formula, space group, system, theory, remark, result, observed
rhombohedral Ni4Ga3Ge, R3, "neutral Ge vacancy (VGe), 32-atom cell", DFT-r2SCAN, -, average outward displacement of the defect's nearest neighbors -0.028 angstrom; greatest distance moved by any host atom 0.138 angstrom, -
trigonal NiCu2Zn3, P-3m1, "substitutional Ag impurity at the Cu site (AgCu) (site 3 of 3), 1 in 12", DFT-PBEsol, -, substitution energy E_sub 0.36 eV, -
orthorhombic SrPd5Bi2 (001) surface, Immm, 17.2 Å film, DFT-HSE06, -, E_vac − EF 4.39 eV, -
tetragonal YRhNiB2C (100) surface, I-4m2, 3.6 Å film, DFT-PBEsol, -, calculated band gap 0.00 eV, -
tetragonal YCuSb2 (100) surface, P4/nmm, 6.4 Å film, rev-vdW-DF2, doubtful: it includes the strain energy of another functional's geometry, surface energy 1.06 J/m^2, -
monoclinic InGaAl3N5, Cm, "substitutional Si impurity at the Al site (SiAl) (site 2 of 3), 1 in 9", DFT-PBEsol, -, calculated largest gap near EF 1.694 eV; calculated occupied-unoccupied gap 0.000 eV, -
trigonal Hf2SnS3Se3, P3m1, "substitutional Al impurity at the Sn site (AlSn), 1 in 4", DFT (LDA), doubtful: it includes the strain energy of another functional's geometry, substitution energy E_sub -0.88 eV, -
Rh2CoSe6, -, "(100)-oriented film, about 9 Å thick (on the ordered crystal's own axes), with S for the outermost Se", HSEsol+SOC, -, calculated band gap 0.00 eV, -
Y4ScSe4, I4/m, "(110) surface, 18.5 Å film", DFT-r2SCAN, -, mean nearest-neighbour distance 2.756 angstrom; film thickness measured between the outermost atomic centers 17.45 angstrom; shortest interatomic distance d_min 2.683 angstrom, -
cubic Nb2WMo (110) surface, F-43m, 9.0 Å film, DFT-r2SCAN, doubtful, density of electronic states g(E) within roughly 0.2 eV on either side of the Fermi level 0.848 states/eV per atom, -
trigonal Hf4Bi2SbP, P-3m1, "substitutional Ag impurity at the Sb site (AgSb), 1 in 4", SOGGA, doubtful: it includes the strain energy of another functional's geometry, substitution energy E_sub 1.99 eV, -
tetragonal ZrNiCuSi2 (100) surface, I-4m2, 7.4 Å film, DFT-r2SCAN, -, mean nearest-neighbour distance 2.355 angstrom; film thickness measured between the outermost atomic centers 6.021 angstrom; shortest interatomic distance d_min 2.215 angstrom, -
tetragonal Ti3Al (trititanium aluminide), I4/mmm, -, r2SCAN-L, doubtful: it includes the strain energy of another functional's geometry, formation energy -0.27 eV/atom, "Ti3Al (P63/mmc): formation enthalpy -96 kJ/mol, or -0.25 eV/atom"
antifluorite magnesium methanide (110) surface, -, 11.5 Å film, PET-OMAD-S (machine-learned potential), -, surface energy 1.39 J/m^2, -
rhombohedral Y2Pt6P (0001) surface, R-3m, 17.0 Å film, DFT-r2SCAN, -, mean nearest-neighbour distance 2.483 angstrom; film thickness measured between the outermost atomic centers 14.68 angstrom; shortest interatomic distance d_min 2.340 angstrom, -
rhombohedral Sc2NiZn3, R-3m, "neutral Sc-on-Ni antisite (ScNi), 24-atom cell, from the pure elements", PET-OMat-S (machine-learned potential), -, formation energy E_f 0.79 eV, -